Formula	Space group	Case	Theory	Remark	Result	lab value
RuSrO4F	C2/m, No. 12	lattice fixed to that of CaRuO4F	GGA-PBEsol	-	density of states within about 0.4 eV of the Fermi energy 0.491 states/eV per atom; spin polarization near E_F 48.55 %; largest local magnetic moment (spin contribution) 0.405 Bohr magnetons	-
AgNiTi4	Cmmm, No. 65	-	HSE	-	elastic Debye temperature θ_D 412.4 K	-
SnIn	P4/mmm, No. 123	pressure: 1 GPa	HSE	-	V/N 26.6 Å³/atom	-
Al2Ga2Cd3ZnCa2	C2, No. 5	-	r²SCAN	-	calculated E_g 0.00 eV	-
IO2F	Cc	+2% biaxial strain in the (010) plane	HSE06+D3(BJ)	doubtful: it relaxed to a cell whose proportions differ from the given one's by over 8%	lowest Γ-point phonon frequency excluding acoustic modes (imaginary reported as negative) 84.84 1/cm	-
AuSrO2	P4/mmm, No. 123	-	r²SCAN	-	B_0 111 GPa	-
Al5Ru3	P4mm, No. 99	-	GGA-PBEsol	-	density of states within about 0.2 eV of the Fermi energy 0.586 states/eV per atom; arithmetic mean of the Voigt and Reuss shear moduli 80.35 GPa; VRH Young's modulus 201.2 GPa; C11 272.0 GPa; C12 55.06 GPa; C13 93.55 GPa	-
Mg4ZnSe5	R3m	-	GGA-PBEsol	-	static dielectric constant κ 7.9	-
antiperovskite SnBa3O	-	-	r²SCAN	-	V/N 32.7 Å³/atom	volume = 32.34 Å³/atom (diffraction)
HfBaSiO5	C2/c, No. 15	-	LDA	-	V/N 13.7 Å³/atom	-
TiAs	P63/mmc	+4.5% uniaxial strain along [11-20], other dimensions held	LAK	-	calculated E_g 0.00 eV	-
RhRuCa2N2	Pmmm, No. 47	-	GGA-PBEsol	-	V/N 15.4 Å³/atom	-
Zn4SSe2Te	I-42m, No. 121	-	r²SCAN	-	static dielectric constant κ 9.7	-
Pb3Sn2SeTe4	R3m, No. 160	-	rVV10	-	heat of formation -0.39 eV/atom	-
Hf4InPC2	P-6m2	-	PET-MAD-S 1.6 (machine-learned potential)	without LO-TO splitting	ω_max(Γ) 550 1/cm	-
SnNaKF6	P312, No. 149	lattice fixed to that of KNaTiF6	GGA-PBEsol	without LO-TO splitting	ω_max(Γ) 550 1/cm	-